crystal	space group	system	theory	remark	result	experiment
cubic BaO3Zr	-	-	LDA	-	shear modulus (Hill average) 103.5 GPa; Young's modulus (Hill average) 259.5 GPa; elastic constant C11 351.3 GPa; elastic constant C12 87.45 GPa; elastic constant C44 87.94 GPa; Poisson's ratio (Hill average) 0.253	shear modulus 97.2 GPa (polycrystal, 96% dense, 298 K), Young's modulus 240.5 GPa (polycrystal, 96% dense, 298 K), Poisson's ratio 0.237 (polycrystal, 96% dense, 298 K)
SrIrZnSn	R3m	(11-20) surface, 6.6 Å film	HSE06	-	density of states within about 0.2 eV of the Fermi level 0.351 states/eV per atom	-
TaV2Mn3 intermetallic	P4/mmm	(101) slab, 8.3 Å thick film	SG4	doubtful: it includes the strain energy of another functional's geometry	surface energy 3.6 J/m2	-
RhCu2Al4 intermetallic	Cmmm	-	M06-SX	-	density of states within about 0.4 eV of the Fermi level 0.176 states/eV per atom	-
HfO2	P42/nmc	(101) surface, 8.8 Å film	HISS+SOC	-	electron affinity 1.6 eV	HfO2 (phase not stated): electron affinity 2.5 eV
As3B4GaPSb	P1	-	GGA-PBEsol	-	formation energy 0.0 eV/atom	-
CaCuAl intermetallic	I4/mmm	(100) slab, 4.3 Å thick film	optB86b-vdW	-	work function 3.2 eV	-
Sc3ZnAl2 intermetallic	P4/mmm	(101) slab, 12.5 Å thick film	HISS	doubtful: it includes the strain energy of another functional's geometry	surface energy 1.6 J/m2	-
CuOSSc(100) slab	P4/nmm	7.2 Å thick film	HSE06	doubtful: the cells may differ in a second way, such as a distortion that only some of them made, so their differences needn't come from the stated change	electron affinity 2.0 eV	-
europium nickel silicide EuNiSi2	Cmcm	-	HSE06	not the ground state	density of states within about 0.2 eV of the Fermi level 0.353 states/eV per atom; spin polarisation near the Fermi level 7.51 %; largest spin moment on one atom 6.831 μB	-
barium ruthenium antimonide BaRu4Sb12	Im-3	-	HSE06	-	density of states within about 0.4 eV of the Fermi level 0.485 states/eV per atom	-
Mn2Fe3Ge3	R-3m	-	rVV10	doubtful	net magnetic moment 0.3 μB/atom	-
Cu3O2Se2Sr2	I4/mmm	neutral missing Se atom (v_Se), 36-site supercell	HSE06	doubtful: a missing or small moment may come from starting with too little spin, or none	density of states within about 0.4 eV of the Fermi level 0.160 states/eV per atom	-
tantalum molybdenum nitride TaMo2N3	P-31m	(10-10) slab, 4.3 Å thick film	HSE06	doubtful: it includes the strain energy of another functional's geometry	surface energy 2.8 J/m2	-
TaNbMoP3	Amm2	(010) surface, 4.9 Å film	r²SCAN	doubtful: the cells may differ in a second way, such as a distortion that only some of them made, so their differences needn't come from the stated change	surface energy 2.4 J/m2	-
hafnium zirconium vanadium nitride Hf2ZrVN4	R3m	-	PBEsol+DMFT	-	largest lasting moment of a d shell in the paramagnet 1.789 μB; largest instantaneous moment of a d shell 2.346 μB	-